Crystal, Space group, Case, Method, V/N [Å³ per atom], measured
Ba₄Mg₃NiF₁₆, Cm, -, PBE+U, 15.1, -
KLiPb₂Cl₆, P4/mmm, -, PET-MAD-S 1.6 (machine-learned potential), 35.9, -
HfNb2VO8, Cmmm, -0.8% uniaxial strain along [001], SevenNet-l3i5 (machine-learned potential), 12.2, -
rock-salt CsF, -, -, PBE+SOC, 28.3, volume = 27.11 Å³/atom (diffraction)
WS₃, P6/mmm, at 3 GPa, SevenNet-0 (machine-learned potential), 26.1, -
Sr4Te3Se, Pm-3m, -, PBEsol, 34.7, -
BaTl₂, P6/mmm, -, PBE+D3, 35.2, -
ordered In₀.₅Al₀.₅Sb, P4̄m2, -, revTPSS, 32.1, -
La₃Sn₄, Cmcm, -, PBE, 31.4, -
HfZr₂S₆, P3̄m1, -1.2% biaxial strain in the (10-10) plane, PET-MAD-S 1.6 (machine-learned potential), 19.1, -
Co₂PtNiSi₄, Pm, at 3 GPa, PET-OMat-S (machine-learned potential), 12.6, -
NiCu, P6̄m2, -, SevenNet-l3i5 (machine-learned potential), 11.2, -